| formula | symmetry | theory | result | observed |
|---|---|---|---|---|
| Ca2BiAlO6 | P2_1/c, no. 14 | r²SCAN | hole effective mass at 12° from [10−1] 3.1 m₀; hole effective mass at 24° from [101] 4.5 m₀; hole effective mass along b 5.3 m₀ | - |
| RbCdFe2Cl8 | C2/m, no. 12 | r2SCAN+U+rVV10 | average Bader charge of Rb 0.89 e; average Bader charge of Cd 1.24 e; average Bader charge of Fe 1.50 e; average Bader charge of Cl -0.64 e | - |
| Cu2PuCl8 | P-1, no. 2 | r2SCAN+U+rVV10 | energy above the hull (EAH) 66 meV/atom; ρ 4.00 g/cm³; spin-orbit-corrected formation energy per atom -1.293 eV/atom | - |
| CaZrO3 | Cmcm, no. 63 | r²SCAN | volume per atom 13 Å³/atom | CaZrO3 (Pm-3m): volume = 12.99 Å³/atom (diffraction) |
| Au4In | P2_1/c, no. 14 | r²SCAN | 5d orbital population per Au atom (occupied states) 9.7; mean energy of the filled gold 5d states measured from the Fermi level -4.44 eV; 5s orbital population per In atom (occupied states) 1.5; mean energy of the filled indium 5s states measured from the Fermi level -5.51 eV; 5p orbital population per In atom (occupied states) 2.1; mean energy of the filled indium 5p states measured from the Fermi level -3.83 eV | - |
| Fe3ZnSb12 | R-3 | r²SCAN | electronic density of states at the Fermi level N(EF) 0.36 per eV per atom | - |
| PdAu2Ga4 | C2/m, no. 12 | r²SCAN | elastic stiffness C11 222 GPa; elastic stiffness C12 72.3 GPa; elastic stiffness C13 89.9 GPa; elastic stiffness C22 80.1 GPa; elastic stiffness C23 70.4 GPa; elastic stiffness C33 121 GPa | - |
| Sc3ZrNi2 | Pmc21 | r²SCAN | CIELAB lightness L* 76; a* 0.00; yellowness (b*) 4; chroma C* 4 | - |
| ordered Na0.375Li0.625Br | R-3m, no. 166 | HSE06 | theoretical bandgap energy 5.8 eV | - |
| Zn3Al2SeS5 | R3 | r²SCAN | in-plane (ab) hole effective mass 3.5 m₀; hole effective mass along the c axis 0.61 m₀ | - |
| RbCuCl3 | C2/c, no. 15 | r2SCAN+rVV10 | elastic stiffness C46 -0.6 GPa | - |
| Ta4BS5 | C2/m, no. 12 | r²SCAN | electronic density of states at the Fermi level N(EF) 0.20 per eV per atom | - |
| La3RuBi | P6_3/mmc, no. 194 | r2SCAN+rVV10 | electronic density of states at the Fermi level N(EF) 0.85 per eV per atom | - |
| FeSc2SnO6 | P1, no. 1 | r2SCAN+U | electron effective mass at 17° from [011] 0.52 m₀; electron effective mass at 26° from [110] 0.55 m₀; electron effective mass at 20° from [101] 0.58 m₀ | - |
| Ba2La2Cu2Ti2O11 | P4/mmm, no. 123 | r2SCAN+U | highest spin moment in any atom-centred sphere 0.59 μB | - |
| BaNi2Si2 | Cmcm, no. 63 | r²SCAN | unscreened Drude plasma frequency ħω_p 3.21 eV; minimum unscreened plasma energy over polarizations 2.92 eV; lowest bulk plasmon energy 11.52 eV; plasmonic FOM (−Re ε/Im ε) at 633 nm 0.12; solar absorptance at zero transmittance 51 %; visible light transmission (VLT) through a 10 nm film 36 % | - |
| YCoAl11 | C2/m, no. 12 | r²SCAN | ħω_p 5.38 eV; square root of the mean-square Fermi velocity 6.57 ×10⁵ m/s; interconnect figure of merit ρλ 12.2 ×10⁻¹⁶ Ω m²; min. plasma freq. 4.27 eV; max. plasma freq. 6.46 eV; best-axis ρλ 8.80 ×10⁻¹⁶ Ω m² | - |
| AuScSnTe3 | P2_1/m, no. 11 | r2SCAN+rVV10 shifted to the HSE06 gap | index of refraction along b at a wavelength of 589 nm 4.99; refractive index n for 589 nm light polarised at 43° to the c axis 5.23; refractive index at 589 nm in a direction 26° from the a axis 5.91 | - |
| MnZn5 | Amm2, no. 38 | r²SCAN | average Bader charge of Mn 0.38 e; average Bader charge of Zn -0.08 e | - |
| LiNd5S8 | I-4, no. 82 | r²SCAN | E_form -2.3 eV/atom | - |
| Li4CoAlO6 | C2, no. 5 | r2SCAN+U | average Bader charge of Li 0.90 e; average Bader charge of Co 1.77 e; average Bader charge of Al 2.58 e; average Bader charge of O -1.32 e | - |
| C6H14CuN2O6 | P2_1, no. 4 | r2SCAN+rVV10 | average Bader volume of N 12.3 Å3; average Bader volume of H 4.3 Å3; average Bader volume of Cu 11.3 Å3; average Bader volume of C 6.6 Å3; average Bader volume of O 16.3 Å3 | - |
| Ba(PF6)Cl | R3m, no. 160 | r²SCAN | Vzz(Ba) -2.09 ×10²¹ V/m²; (Vxx − Vyy)/Vzz at the Ba site 0.00; Ba quadrupolar coupling magnitude 11.9 MHz; highest NQR transition frequency for Ba 5.95 MHz; Vzz(P) -0.20 ×10²¹ V/m²; (Vxx − Vyy)/Vzz at the P site 0.00 | - |
| Ni8Pt6Zn | P-1, no. 2 | r²SCAN | electronic density of states N(EF) with SO coupling 0.94 per eV per atom; E_coh with spin-orbit coupling 4.72 eV/atom | - |